{"compound": "AgNi2AlO4", "space_group": "I-42m", "system": "-1.2% biaxial strain in the (110) plane", "method": "HSE", "computed bandgap [eV]": 2.1}
{"compound": "PbCdSSe", "space_group": "P6_3mc, no. 186", "method": "BEEF-vdW", "computed bandgap [eV]": 1.2}
{"compound": "Ag2HgI4", "space_group": "P-42m", "method": "WC", "computed bandgap [eV]": 1.0, "lab value": "Ag2HgI4 (I-4): band gap 2.45 eV (nanostructure, diffuse reflectance)"}
{"compound": "AgGaSn2", "space_group": "P4/mmm, no. 123", "method": "WC", "computed bandgap [eV]": 0.0}
{"compound": "ordered Hf0.5Zr0.5S1.5Se0.5", "space_group": "Cm, no. 8", "method": "HSE06+D3(BJ)", "computed bandgap [eV]": 1.3}
{"compound": "3R-WS2", "space_group": "R3m", "system": "+4.5% shear strain between [1-100] and [11-20]", "method": "DD-r²SCANH", "computed bandgap [eV]": 1.6, "lab value": "unstrained WS2 (3R, R3m): optical gap 2.07 eV"}
{"compound": "BaMgO2", "space_group": "P4/nmm", "method": "vdW-DF3-opt2", "computed bandgap [eV]": 2.7}
{"compound": "K2TeBr3Cl3", "space_group": "Cm, no. 8", "method": "HSE12", "computed bandgap [eV]": 3.4}
{"compound": "Er2BiN2", "space_group": "I4/mmm", "method": "HSE", "computed bandgap [eV]": 0.0}
{"compound": "Na3Sr3P2Sb", "space_group": "P-62m, no. 189", "method": "HSE", "computed bandgap [eV]": 1.5}
{"compound": "PbCl2", "space_group": "P2_1/m, no. 11", "system": "(100) plane strained biaxially by +0.5%", "method": "DSH", "computed bandgap [eV]": 5.3, "lab value": "unstrained PbCl2 (orthorhombic, Pnma): band gap 4.86 eV (5 K, from n=1 and n=2 excitons, assumed hydrogenic, exciton series)"}
{"compound": "LaCd2SnGe", "space_group": "I4mm, no. 107", "system": "using the LaAg2SnGe cell parameters", "method": "LDA", "computed bandgap [eV]": 0.0}
{"compound": "ZnSiO3", "space_group": "Amm2, no. 38", "method": "evGW0@r²SCAN", "computed bandgap [eV]": 6.2}
{"compound": "NbMo3Se2Te6", "space_group": "P3m1, no. 156", "method": "HSE", "computed bandgap [eV]": 0.0}
{"compound": "InAl4NAs4", "space_group": "R3m", "method": "HISS", "computed bandgap [eV]": 0.0}
{"compound": "Ag", "system": "(111) plane strained biaxially by -1.5%", "method": "optB86b-vdW", "computed bandgap [eV]": 0.0, "lab value": "unstrained Ag (Fm-3m): band gap 0 eV (a metal, no gap)"}